* rhombohedral Ca₃Nb₂O₈ (R3̄m, No. 166): HSE06 hybrid DFT mean atomic volume 14.5 Å3/atom
* ZrIr2Co (P4/mmm), -1.2% biaxial strain in the (100) plane: DFT (PBEsol) mean magnitude of the group velocity on the Fermi surface 4.003 10⁵ m/s, strain energy 5.817 meV atom⁻¹, average in-plane normal stress (+ tensile, − compressive) -5.213 GPa
* AgCu2VSe4 (P-42m): DFT (PBEsol) lowest Γ-point phonon frequency excluding acoustic modes (imaginary reported as negative) 58.80 cm^-1
* orthorhombic Cd₂HgSSe₂ (Imm2, No. 44): DFT (PBEsol) (remark: without LO-TO splitting) highest optical phonon frequency at Γ 251 cm^-1
* monoclinic MgN₂Si (Cm, No. 8): SevenNet-l3i5+D3(BJ) (machine-learned potential) incompressibility 179 GPa; vs experiment: MgN2Si (Pna21): bulk modulus = 184 GPa (powder)
* triclinic C₆Cl₄F₈N₂O₆ (P1̄, No. 2): r2SCAN meta-GGA calculated band gap 4.00 eV
* triclinic CoMoNb (P1, No. 1): DFT (PBEsol) mean atomic volume 14.4 Å3/atom
* NaCl3 (R-3m), +0.5% uniaxial strain along [1-100]: HSE06 hybrid DFT calculated direct band gap 3.952 eV
* tetragonal BiSbU (P4/nmm, No. 129): DFT (PBEsol) near-Fermi-level density of states (DOS, window half-width ≈ 0.4 eV) 2.249 states/eV per atom, largest atomic spin magnetic moment 1.970 μ_B
* monoclinic Ca₂CuF₈ (C2/m, No. 12), biaxially strained by +2% in the (010) plane: HSE06 hybrid DFT largest atomic spin magnetic moment 0.579 μ_B
* tetragonal GaIn₅Te₈ (I4̄, No. 82): DFT-LDA calculated band gap 0.00 eV
* tetragonal As₃Ca₇O₂ (I4/mmm, No. 139): DFT (PBEsol) incompressibility 59 GPa